First-principles data

PET-OMAD-S (machine-learned potential) run on defect chalcopyrite Al2HgSe4 finished: volume per atom = 25.3 Å3/atom [experiment: volume 24.99 Å³/atom (diffraction)]
PBEsol run on MoNb (space group P4/mmm, no. 123), 3:3 superlattice finished: volume per atom = 16.3 Å3/atom
PBEsol run on omega-phase titanium, -0.5% uniaxial deformation along [1-100] finished: electron-phonon resistivity at 300 K = 50.0 μΩ-cm [experiment: unstrained Ti (phase not stated): resistivity 42 μΩ cm (273 K, bulk metal)]
PBE run on wurtzite aluminium nitride, under uniaxial strain of +3% in the [11-20] direction, other dimensions fixed finished: orientationally averaged effective hole mass (harmonic average) = 0.639 mₑ, elastic strain energy = 10.52 meV per atom, uniaxial tensile stress (negative in compression) = 10.48 GPa